Calculated properties

Within BEEF-vdW, NaCl-type plutonium monoarsenide is found to have a density of states N(E) averaged over approximately E_F ± 0.4 eV of 2.774 states/eV per atom, a spin polarisation near the Fermi level of 98.43 % and a max. atomic spin moment m_s of 5.037 μ_B. Experiment gives it an ordered moment of 0.67 μB (for Pu). Rb₃FeO₃ (C2/m) was studied in r2SCAN+rVV10, where its max. atomic spin moment m_s equals 3.681 μ_B. Within HSE06, a neutral Ir interstitial in Na2IrF6 (P-31m) (27-atom cell, from the pure elements) (remark: doubtful: it includes the strain energy of another functional's geometry) is found to have an E_form of 1.72 eV. A neutral missing nitrogen atom (v_N) (next to 3 Cr and 3 Ti) in Ti₃Cr₂C₂N₃ (R3̄m) (40-atom cell, chemical potentials of the pure elements) was studied in PBEsol (remark: doubtful), where its E_form equals 1.01 eV. Within OFR2, the (010) surface of CoNi2Se4 (C2/m) (9.0 Å film) is found to have a work function of 4.98 eV. Within HSEsol, the (10-11) surface of Co2Cu2Al (R-3m) (4.4 Å film) (remark: doubtful) is found to have a work function of 4.21 eV. Within HSE06, a neutral antimony self-interstitial (Sbᵢ) in In₃As₂Sb (P3̄m1) (24-atom host supercell) is found to have a density of states N(E) averaged over approximately E_F ± 0.4 eV of 0.255 states/eV per atom. The (001) surface plane of Na₃Ca₂BiO₆ (Fddd) (film 14.9 angstroms in thickness) was studied in LAK, where its CBM depth below vacuum equals 2.30 eV. Ti4Co7Ge6 (Im-3m) was studied in optPBE-vdW, where its density of states N(E) averaged over approximately E_F ± 0.4 eV equals 0.785 states/eV per atom. Within PET-OMAD-S (machine-learned potential), MgCdZnHgS₄ (I4̄) is found to have a S-wave velocity of the polycrystalline material of 2.041 km s⁻¹ and a Debye temperature from elastic constants of 241.1 K. Within rev-vdW-DF2, neutral sulfur on the selenium site (S_Se) (site 1 of 4) in Hf₂TiS₂Se₄ (P3m1) (36-atom cell, chemical potentials of the pure elements) is found to have an E_form of -0.42 eV. ScAlGeSe (I-4m2) was studied in TPSS, where its density of states N(E) averaged over approximately E_F ± 0.4 eV equals 0.366 states/eV per atom. Ga₃B₂NP₄ (R3m) was studied in r2SCAN+SOC (remark: doubtful: it includes the strain energy of another functional's geometry), where its formation energy from the elements equals -0.25 eV per atom. YZn₄In (Cmmm) was studied in LDA, where its density of states N(E) averaged over approximately E_F ± 0.4 eV equals 0.381 states/eV per atom. A neutral missing cesium atom (v_Cs) in Cs₂CuAuCl₂Br₄ (I4/mmm) (30-atom cell, chemical potentials of the pure elements) was studied in HSE06 (remark: doubtful: it includes the strain energy of another functional's geometry), where its E_form equals 4.80 eV. The (001) surface plane of Pb₂SnS₃ (Immm) (film 12.4 angstroms in thickness) was studied in TASK, where its ionization potential equals 3.76 eV. Sr₅Au₂O₈ (I4/mmm) was studied in HSE06, where its mean distance to the closest neighbouring atom equals 2.196 angstrom, its lattice parameter a equals 8.324 angstrom, its c-axis lattice parameter equals 6.543 angstrom and its average distance between Sr and its 8 nearest neighbours equals 2.664 angstrom. A neutral missing gallium atom (v_Ga) in EuGaGe (P6₃/mmc) (36-atom cell, chemical potentials of the pure elements) was studied in PBEsol, where its E_form equals 0.96 eV. Within r2SCAN, a cadmium substitutional on calcium (Cd_Ca) in Ca₂MgPd₄Sb₃ (P4̄m2) (on 1 of 8 sublattice sites) is found to have a density of states N(E) averaged over approximately E_F ± 0.4 eV of 0.461 states/eV per atom. Within PBEsol, the (112̄0) surface plane of ScPt₄Al₃ (R3̄m) (film 8.6 angstroms in thickness) is found to have a work function of 4.67 eV. Within HSE06, the (112̄0) surface plane of Hf₃ZrC₂Sn₂ (P3m1) (film 8.3 angstroms in thickness) is found to have a density of states N(E) averaged over approximately E_F ± 0.2 eV of 0.400 states/eV per atom. The (11-20) surface of AlB3N4 (R3m) (4.0 Å film) was studied in PBEsol, where its calculated direct gap E_g,dir equals 0.782 eV. Within r2SCAN+rVV10, MoCrAsP₃ (Cm) is found to have an average volume per atom of 14.2 Å^3/atom. Neutral helium at an interstitial site (Heᵢ) in beryllium monoxide (BeO) (P6₃/m) (36-site supercell, μ_Be at the Be-rich limit) was studied in MS2 (remark: doubtful: it includes the strain energy of another functional's geometry), where its E_form equals 0.34 eV.